Calculations on TiMo2TaSi4 (space group Pmm2, #25) (-3% [010] uniaxial strain) with PET-OMAD-S (machine-learned potential) (remark: without LO-TO splitting) yield a highest zone-center phonon of 451 cm⁻¹.

Calculations on ZrTiZn (space group I4mm, #107) with r2SCAN meta-GGA yield a density of states within about 0.2 eV of the Fermi level of 0.936 states/eV per atom and a mean Fermi velocity of 2.950 10⁵ m/s.

With DFT (PBEsol), we obtain for TaP2 (space group P6/mmm, #191) a density of states within about 0.2 eV of the Fermi level of 0.630 states/eV per atom and a mean Fermi velocity of 6.537 10⁵ m/s.

With r2SCAN meta-GGA, we obtain for MgAu2SnSe3Te (space group Cm, #8) a mean distance from the Au site to its 4 nearest neighbours of 2.707 Å.

Calculations on HgZn2S2Se (space group Imm2) with r2SCAN meta-GGA (remark: doubtful) yield a mean lattice thermal conductivity at 300 K of 1.794 W/(m K) and a mean lattice thermal conductivity at 300 K with a single isotope of each element of 1.831 W/(m K).

Calculations on Hf2ZrNbN4 (space group Pmmm, #47) with SevenNet-l3i5 (machine-learned potential) (remark: without LO-TO splitting) yield a highest zone-center phonon of 531 cm⁻¹.

With DFT-LDA, we obtain for ordered Pb2Si0.5Ge2.5 (space group Cm, #8) (in the unit cell of Sn4SiGe5) a density of states within about 0.2 eV of the Fermi level of 0.071 states/eV per atom.

With HSEsol, we obtain for LiSr2AgO4 (space group P4/mmm, #123) (-3% [001] uniaxial strain) (remark: without LO-TO splitting) a highest zone-center phonon of 615 cm⁻¹.

With HSE06 hybrid DFT, we obtain for Rb2InBiI6 (space group R-3, #148) a calculated band gap of 1.46 eV.

Calculations on In2AlAs2P (space group Cm, #8) with vdW-DF-cx yield a hole mass (harmonic mean over directions) of 0.127 m_e.

Calculations on Au2CdSiSe4 (space group I-42m, #121) with PET-OMAD-S (machine-learned potential) yield a formation energy of -0.18 eV per atom.

Calculations on GdOF (space group P4/nmm) with B3LYP yield a calculated band gap of 4.30 eV.

Calculations on MgLaCuP2 (space group P3m1) (-0.8% biaxial strain in the (11-20) plane) with r²SCANh+SOC yield a calculated band gap of 1.18 eV.

Calculations on VSe (space group P63/mmc) (-2.4% biaxial strain in the (0001) plane, other dimensions held) with MACE-MPA-0 (machine-learned potential) (remark: not the ground state; without LO-TO splitting) yield a highest zone-center phonon of 214 cm⁻¹.

Experiment gives AgGaTe2 (I-42d) a volume of 29.51 Å³/atom (diffraction). With rev-vdW-DF2, we obtain for AgGaTe2 (space group I-42d, #122) a volume of 31.8 Å³ per atom.

Calculations on Hf2VW (space group Fm-3m, #225) with DFT (PBEsol) yield a lowest optical phonon at the zone centre (negative if imaginary) of 100.9 cm⁻¹.